| Compound | Symmetry | Case | Functional | Remark | Calculated Eg [eV] | experiment |
|---|---|---|---|---|---|---|
| ordered Mg₀.₃₇₅Cd₀.₆₂₅O | Pm, monoclinic | same cell size and shape as Mg₃Zn₅O₈ | GGA-PBEsol | - | 0.6 | - |
| ordered Sc₀.₈Ga₀.₂N | C2/m, monoclinic | same cell size and shape as Sc₄InN₅ | GGA-PBEsol | - | 0.4 | - |
| W₂MoS₄Se₂ | - | nanosheet, in-plane εxx = εyy = -1.5% | r2SCAN meta-GGA | - | 1.9 | - |
| CuGaSiO₄ | Cc, monoclinic | -1.5% equibiaxial strain in (001) | HSE06+D4 | - | 1.7 | - |
| NbSnSe₂Te₂ | - | nanosheet, in-plane εxx = εyy = +2.4% | GGA-PBE | - | 0.0 | - |
| lanthanum bismuth aluminum oxide LaBiAl₂O₆ | I-42m, tetragonal | - | r2SCAN0 | - | 4.8 | - |
| Pb₂TeO₅ | C2/c, monoclinic | - | HSE06@PBE | - | 3.2 | - |
| WSeTe | P-6m2 | - | GW (G0W0 from LDA) | doubtful | 1.0 | - |
| CaPbTi2O6 | P4/mmm | at 8 GPa | GGA-PBEsol | - | 2.0 | - |
| ordered ReS₀.₂₅Te₁.₇₅ | P3m1, trigonal | - | MS2 | - | 0.0 | - |
| potassium aluminum tantalum chloride K₄AlTaCl₁₂ | R-3m, rhombohedral | - | HSE06@PBE | - | 2.9 | - |
| Ni4GeSi3 | Pm | +1.6% biaxial strain in the (001) plane | LDA (VWN) | - | 0.0 | - |
| tetragonal CuI | - | -2% [110] uniaxial strain | PBE0 | - | 3.5 | unstrained CuI (γ, F-43m): band gap = 3.1 eV (direct) |
| gray selenium (Se) | - | -0.8% [11-20] uniaxial strain | PBE+D3(BJ) | - | 0.4 | unstrained Se (P3121): band gap = 1.74 eV |
| AgAuHgSiSe4 | I-4 | - | PBEsol0 | doubtful: the run may have ended in a false, metastable or unconverged electronic or spin state | 0.4 | - |
| sodium lanthanum titanium oxide NaLaTi₂O₆ | P4/mmm, tetragonal | - | LAK | - | 2.6 | - |
| sodium tin phosphide NaSnP | P6₃mc, hexagonal | - | PBE+D3(BJ) | - | 0.6 | band gap = 0.95 eV (powder, diffuse reflectance) |
| Al₂NP | P-6m2, hexagonal | - | SCAN | - | 0.7 | - |
| MgGeN2 | R-3m | -2% biaxial strain in the (0001) plane | HSE06@PBE | - | 3.8 | MgGeN2 (Pna21): band gap = 4.28 eV (film, optical transmittance) |
| cassiterite (SnO₂) | - | -1% equibiaxial strain in (001) | HSE06@PBE | - | 2.4 | unstrained SnO2 (rutile, P42/mnm): band gap = 3.5 eV |
| rhombohedral BaTiO3 | R3m | - | DFT-LDA | - | 2.5 | BaTiO3 (P4mm): band gap = 3.1 eV (single crystal) |
| ordered AlIn₀.₅Ga₀.₅O₃ | R3, rhombohedral | +2% equibiaxial strain in (0001) | PBE+D2 | - | 2.6 | - |
| barium lead tin oxide BaPbSn₂O₆ | P4₂/mcm, tetragonal | - | HSE06@PBE | - | 2.3 | - |
| ordered In₀.₅Ga₀.₅S | P-6m2, hexagonal | - | HSE06@PBE | - | 1.8 | - |